Calculated properties

Task: estimate the r²SCAN+rVV10 result for FrH₄I₃ (C2/m, no. 12).
Answer: energy above the convex hull 32 meV per atom, crystallographic density Dx 3.98 g/cm3 and formation enthalpy with spin-orbit coupling -0.426 eV per atom

Task: estimate the r2SCAN result for Mg4In2N (I41/amd).
Answer: avg. Im ε_inter for λ from 800 to 2500 nm 22

Task: estimate the r²SCAN+rVV10 result for C₁₆H₂₀Cl₂FeMnN₆O₂ (P1̄, no. 2).
Answer: V/N 9.6 A^3/atom
In experiments on it, the volume is 10.28 Å³/atom (298 K, diffraction).

Task: estimate the r2SCAN result for NdMgPt (P6̄2m, no. 189).
Answer: volume-normalised absorption cross-section of a small spherical particle in water over 400–700 nm 23 μm²/μm³ and volume-normalised absorption cross-section of a small spherical particle in water over 700–1350 nm 6.2 μm²/μm³